compound, symmetry, case, measured, functional, calculated band gap [eV]
SnTiTe4, P2/m, on the lattice of ZrSnTe4, -, optB88-vdW, 0.00
gamma-AlTi, -, "+2.4% biaxial strain in the (100) plane, other dimensions held", "unstrained AlTi (phase not stated): band gap 0 eV (metallic, no gap)", DFT (LDA), 0.00
rocksalt MgS, -, "-1.5% uniaxial strain along [001], other dimensions held", -, DFT (r2SCAN), 3.51
Al2BaB2O7, R32, -1.5% biaxial strain in the (0001) plane, unstrained Al2BaB2O7 (R32): optical gap 6.19 eV, HSE06@PBE, 6.44